Simulation summary

Tl2NbSCl5 (space group I4mm, #107) by r2SCAN+rVV10 => m_e* (∥ ab) 1.1 m_e, electron effective mass m_e* along the c direction 8.5 m_e
Cs2Cu2HfS4 (space group C2/m) by r2SCAN => electron effective mass m* 0.56 m_e
BaVN3 (space group P2_1/m, #11) by r2SCAN => cell volume per atom 15.2 Å3/atom
LaGe2 (space group Cmmm, #65) by r2SCAN => lanthanum 5d density of states at the Fermi energy per eV per lanthanum atom 0.63, lanthanum 4f density of states at the Fermi energy per eV per lanthanum atom 0.14, germanium 4s density of states at the Fermi energy per eV per germanium atom 0.075, germanium 4p density of states at the Fermi energy per eV per germanium atom 0.30
ZnGa2Al2 (space group Ibam, #72) by r2SCAN => optical absorption per unit volume of a small spherical particle in water between 400 and 700 nm 5.1 μm²/μm³, optical absorption per unit volume of a small spherical particle in water between 700 and 1350 nm 1.6 μm²/μm³
V2Mo6Cr (space group P-3m1, #164) by r2SCAN => bulk elastic modulus 255 GPa
Zr5Si4 (space group P6_3/mcm, #193) by r2SCAN => single-crystal elastic constant C11 271 GPa, single-crystal elastic constant C12 74.6 GPa, single-crystal elastic constant C13 72.6 GPa, single-crystal elastic constant C33 237 GPa, single-crystal elastic constant C44 89.2 GPa
V9Mn2 (space group C2/m, #12) by r2SCAN => single-crystal elastic constant C11 289 GPa, single-crystal elastic constant C12 177 GPa, single-crystal elastic constant C13 179 GPa, single-crystal elastic constant C22 274 GPa, single-crystal elastic constant C23 197 GPa, single-crystal elastic constant C33 260 GPa
elpasolite Cs2NaLaBr6 (space group Fm-3m) by r2SCAN+rVV10 shifted to the HSE06 gap => zero-frequency electronic refractive index 1.73, high-frequency dielectric constant ε_∞ 2.99, refractive index at 589 nm 1.76, Abbe number V_d 33, photon energy at which the direct absorption coefficient reaches 1 μm⁻¹ 5.59 eV, computed absorption edge offset above E_g 0.08 eV
Nb2V5W2 (space group P-1, #2) by r2SCAN => niobium 4d density of states at the Fermi energy per eV per niobium atom 0.66, vanadium 3d density of states at the Fermi energy per eV per vanadium atom 1.13, tungsten 5d density of states at the Fermi energy per eV per tungsten atom 0.49
V2IrGa (space group Immm, #71) by r2SCAN => ⟨q_Bader⟩(V) 0.73 e, ⟨q_Bader⟩(Ir) -1.58 e, ⟨q_Bader⟩(Ga) 0.12 e
La2IBr2 (space group C2/m, #12) by r2SCAN+rVV10 => nearest-neighbour La–Br distance 3.03 Å, nearest-neighbour La–I distance 3.26 Å
Cs4NaAg3F12 (space group I4/mmm, #139) by r2SCAN => electron effective mass m* 1.50 m_e
La4CoIn3 (space group P4/mmm, #123) by r2SCAN => cell volume per atom 29.0 Å3/atom
C7H10O5 (space group P2_1, #4) by r2SCAN+rVV10 => number of electrons in occupied 2p states per C atom 2.5, occupied C 2p band center relative to the valence band maximum -5.47 eV, number of electrons in occupied 1s states per H atom 0.6, occupied H 1s band center relative to the valence band maximum -5.60 eV, number of electrons in occupied 2p states per O atom 4.6, occupied O 2p band center relative to the valence band maximum -3.92 eV
MFM-300(V(IV)) (C16H6O10V2) by r2SCAN+rVV10 => magnetisation μ_0M 0.035 T
FeRhAl2 (space group I4/mmm, #139) by r2SCAN => heat of formation -0.68 eV atom⁻¹
Mg4CoIn (space group Immm, #71) by r2SCAN => plasma energy ħω_p 2.77 eV, v_F,rms 5.32 ×10⁵ m/s, ρ_0λ product 37.1 ×10⁻¹⁶ Ω m², min. plasma freq. 2.36 eV, maximum plasma frequency 3.14 eV, ρλ product along the best axis 29.0 ×10⁻¹⁶ Ω m²
Ca4As2N (space group I4/mmm, #139) by r2SCAN => nearest-neighbour Ca–N distance 2.32 Å, nearest-neighbour Ca–As distance 2.98 Å
Ba2Cu2RhO6 (space group C2/m) by r2SCAN+U => heat of formation -1.63 eV atom⁻¹
Co3Zn2Ga2 (space group R-3m, #166) by r2SCAN => net magnetic moment μ 0.00 μB per atom
Y2AlSi (space group P2_1/m, #11) by r2SCAN => yttrium 4d density of states at the Fermi energy per eV per yttrium atom 0.52, aluminum 3p density of states at the Fermi energy per eV per aluminum atom 0.18, silicon 3p density of states at the Fermi energy per eV per silicon atom 0.11
KPt2Se3 (space group R-3m) by r2SCAN+rVV10 => ⟨q_Bader⟩(K) 0.82 e, ⟨q_Bader⟩(Pt) -0.01 e, ⟨q_Bader⟩(Se) -0.27 e
BaBe2Ge2O7 (space group Pmn2_1, #31) by r2SCAN => electron effective mass m* 0.46 m_e
La2RhPdAu (space group P2_1/m, #11) by r2SCAN => plasma energy ħω_p 2.95 eV, v_F,rms 3.35 ×10⁵ m/s, ρ_0λ product 20.9 ×10⁻¹⁶ Ω m², min. plasma freq. 2.64 eV, maximum plasma frequency 3.16 eV, ρλ product along the best axis 17.5 ×10⁻¹⁶ Ω m²
YRhGe (space group P-62m, #189) by r2SCAN => computed band-gap energy 0.00 eV
FrV2SbO8 (space group P-3, #147) by r2SCAN => number of electrons in occupied 2p states per O atom 4.9, occupied O 2p band center relative to the valence band maximum -1.90 eV
MnPd4Ag3 (space group I4/mmm, #139) by r2SCAN => single-crystal elastic constant C11 177 GPa, single-crystal elastic constant C12 98.2 GPa, single-crystal elastic constant C13 133 GPa, single-crystal elastic constant C33 162 GPa, single-crystal elastic constant C44 77.8 GPa, single-crystal elastic constant C66 45.7 GPa
VO2Te (space group C2/m, #12) by r2SCAN+U => number of electrons in occupied 3d states per V atom 3.2, E_F-referenced center of mass of the occupied V 3d partial DOS -2.44 eV, number of electrons in occupied 2p states per O atom 5.0, E_F-referenced center of mass of the occupied O 2p partial DOS -5.21 eV, number of electrons in occupied 5s states per Te atom 1.8, E_F-referenced center of mass of the occupied Te 5s partial DOS -11.30 eV
In2Sn2Se5 (space group C2/m) by r2SCAN+rVV10 => ⟨q_Bader⟩(In) 1.14 e, ⟨q_Bader⟩(Sn) 0.87 e, ⟨q_Bader⟩(Se) -0.80 e
Li6Au5Zn (space group C2/m, #12) by r2SCAN => DOS at the Fermi level (SOC included) 0.24 per eV per atom
Fe3O4 (space group Cmcm) by r2SCAN+U => cell volume per atom 9.9 Å3/atom; vs experimental value: Fe3O4 (Fd-3m): volume = 10.57 Å³/atom (diffraction)